Calculated properties

formula	space group	case	theory	remark	result	experiment
Al3Ga2N4As	R3m	-	MACE-MPA-0 (machine-learned potential)	-	elastic tensor component C11 222.8 GPa; elastic tensor component C12 94.42 GPa; elastic tensor component C13 49.79 GPa; elastic tensor component C33 160.0 GPa; elastic tensor component C44 -2.27 GPa	-
SrHf7	Pmm2	+0.75% biaxial strain in the (001) plane	DFT-PBEsol	-	electronic density of states near the Fermi level (within about 0.2 eV) 0.869 states/eV per atom; strain energy 1.278 meV per atom; ⟨σ∥⟩ (tension positive) 1.272 GPa	-
MoHgCsS4	F-43m	-	SCAN	doubtful: it includes the strain energy of another functional's geometry	formation energy per atom -0.4 eV/atom	-
SnMg2GeO6	R3	(11-20) in-plane biaxial strain of +1%	DFT-PBE	-	average electron effective mass 0.31 mₑ	-
Ni3Mn3AsP2	P-6	(0001) in-plane biaxial strain of +2.4%	SevenNet-0 (machine-learned potential)	-	atomic volume 12 Å3/atom	-
TiZnCu2S4	I-42m	-	PET-MAD-S 1.6 (machine-learned potential)	-	frequency of the lowest Γ-point optical mode (negative values denote imaginary frequencies) 72.67 1/cm	-
AlTlH4	C2/c	-	WC	-	calculated energy gap 1.0 eV	-
Mo3W2Ta2	C2/m	-	EAM (force field)	-	K0 255 GPa	-
CrRuAs2	Pmc21	-	DFT-PBE	-	calculated energy gap 0.0 eV	-
ZnCa2N2	I4/mmm	(001) in-plane biaxial strain of +0.8%	DFT-PBE	-	hole conductivity effective mass (directional harmonic mean) 0.808 mₑ; strain energy 0.799 meV per atom; ⟨σ∥⟩ (tension positive) 1.234 GPa	-
MoWO6	P4/mmm	-	DFT-PBEsol	-	formation energy per atom -2.0 eV/atom	-
Sn2S3Se	Cm	-	HSE06@PBE	-	calculated energy gap 1.7 eV	-
dhcp Pd	-	-	WC+SOC	-	electronic density of states near the Fermi level (within about 0.2 eV) 2.103 states/eV per atom	-
Nb2HfN3	P4/mmm	-	SCAN	-	calculated energy gap 0.0 eV	-
Sb4SeS	P-3m1	cell parameters taken from Bi4SeS	rev-vdW-DF2	-	calculated energy gap 0.0 eV	-
SnIn2Au2Sb	Pmm2	-	DFT-PBEsol	-	electronic density of states near the Fermi level (within about 0.4 eV) 0.386 states/eV per atom	-
LaGa6	Pm-3m	-	DFT-PBEsol	without LO-TO splitting	top zone-centre optical mode 398 1/cm	-
In4PN3	P-43m	-	DFT (LDA)	-	density 6.429 g/cm3; mean nearest-neighbour distance 2.211 Å; a 5.161 Å; mean N-site bond distance (CN = 4) 2.183 Å	-
cubic perovskite TiPbO3	-	-	PW91	-	atomic volume 12 Å3/atom	TiPbO3 (P4mm): volume = 12.67 Å³/atom (158 K, diffraction)
CsCl-type TlCa	-	-	DFT-PBE	-	electronic density of states near the Fermi level (within about 0.2 eV) 0.519 states/eV per atom; average electron speed at the Fermi level 8.956 10⁵ m/s	-
InGa3P3Sb	Pmm2	+1.2% uniaxial strain along [100]	GFN1-xTB (tight binding)	-	strain energy 0.925 meV per atom; uniaxial normal stress (compression negative) 1.021 GPa	-
WCaBa2O6	I4/m	-	DFT-PBEsol	-	average electron effective mass 0.81 mₑ	-
epsilon-GaTe	-	-	PBE+D3(BJ)	without LO-TO splitting	top zone-centre optical mode 282 1/cm	GaTe (monoclinic layered, C2/m): highest zone-centre phonon = 283 cm⁻¹ (single crystal, 300 K, micro-Raman)
AlBAs2	R3m	-	PBE+D2	-	calculated direct band gap 0.526 eV	-